{"compound": "Cu₃Rh", "space_group": "No. 71", "method": "DFT-PBEsol", "volume [Å^3/atom]": 12.0}
{"compound": "WNbC₂", "space_group": "No. 25", "method": "optB86b-vdW", "volume [Å^3/atom]": 11.0}
{"compound": "Pb₃S₂Se", "space_group": "No. 164", "method": "PET-OMAD-S (machine-learned potential)", "volume [Å^3/atom]": 26.6}
{"compound": "InAl3N4", "space_group": "R3m", "method": "r2SCAN+D3(BJ)", "volume [Å^3/atom]": 11.5}
{"compound": "HfZrSe₂Te₂", "space_group": "No. 8", "method": "HSE06+D3(BJ)", "volume [Å^3/atom]": 25.9}
{"compound": "rutile GeO2", "space_group": "P42/mnm", "lab value": "volume 9.26 Å³/atom (diffraction)", "method": "AM05", "volume [Å^3/atom]": 9.4}
{"compound": "NaBO₂", "space_group": "No. 36", "system": "uniaxial strain ε = +3% along [010]", "lab value": "unstrained NaBO2 (R-3c): volume 11.08 Å³/atom (diffraction)", "method": "DFT-PBEsol", "volume [Å^3/atom]": 13.0}
{"compound": "CaRh3Ga2", "space_group": "P6/mmm", "method": "HISS+SOC", "volume [Å^3/atom]": 17.0}
{"compound": "YScInN₃", "space_group": "No. 107", "method": "DFT (LDA)", "volume [Å^3/atom]": 12.6}
{"compound": "ordered Sn₀.₅Ge₀.₂₅Si₀.₂₅", "space_group": "No. 25", "system": "+0.75% isotropic strain within the (001) plane", "method": "r2SCAN+D3(BJ)", "volume [Å^3/atom]": 27.8}
{"compound": "Y₂ZrScP₂", "space_group": "No. 71", "system": "+0.8% isotropic strain within the (001) plane", "method": "DFT-PBEsol", "volume [Å^3/atom]": 20.3}
{"compound": "HgZn₂CdTe₄", "space_group": "No. 6", "method": "PET-MAD-S 1.6 (machine-learned potential)", "volume [Å^3/atom]": 31.7}